compound; symmetry; functional; remark; theoretical band gap [eV]; expt.
rhombohedral TiP2O7 (titanium diphosphate); R-3; r2SCAN+rVV10; -; 3.59; -
Tl3PbCl5; P41; r2SCAN+rVV10; -; 3.45; -
trigonal ThHf2Te6; P-31m; HSE06; -; 0.89; -
cubic K2CoMnF6; Fm-3m; r2SCAN; -; 1.77; -
UO3; P212121; HSE06; -; 3.75; UO3 (phase not stated): band gap 2.3 eV
cubic Rb2PdF6; Fm-3m; HSE06; -; 4.61; -
cubic TiCoPdAl; F-43m; r2SCAN+rVV10; -; 0.00; -
orthorhombic Th4Pd5Bi; Immm; PBE; -; 0.00; -
tetragonal RbCaBrCl2; P4mm; HSE06; -; 5.96; -
rhombohedral CsMoI4; R3m; r2SCAN+rVV10; -; 1.38; -
orthorhombic DyAsTe; Pnma; HSE06; 4f levels left out; 0.51; -
rhombohedral SrNi4O5; R-3m; r2SCAN; -; 2.58; -
orthorhombic CsInGa2; Imm2; HSE06; -; 0.42; -
trigonal Lu2Be3Si3C6; P31m; r2SCAN; -; 0.63; -
austenite Mn2NiGa; -; r2SCAN; -; 0.00; -
vacancy-ordered double perovskite Cs2PtBr6; Fm-3m; an optimally tuned hybrid with spin-orbit coupling; -; 3.36; optical gap 1.88 eV (powder)
cubic CsNbN2; Fd-3m; DD-r2SCANH with spin-orbit coupling; -; 2.89; -
triclinic Ba5(S3)(HF2)2F6; P1; HSE06; -; 2.89; -
rhombohedral BaMgSe2; R-3m; HSE06; -; 2.60; -
hexagonal SrMg3Pd2; P6/mmm; r2SCAN; -; 0.00; -
Tl3NbS4; P-43m; HSEsol; -; 3.89; Tl3NbS4 (I-43m): optical gap 2.5 eV (optical transmittance edge)
tetragonal LiAlTe2 (lithium aluminum ditelluride); I-42d; HSE06; -; 3.12; -
LiSO3F; P63; r2SCAN; -; 6.59; -
orthorhombic LiGaO2 (lithium metagallate); Pna21; HSE06; -; 5.09; band gap 5.6 eV (orthorhombic)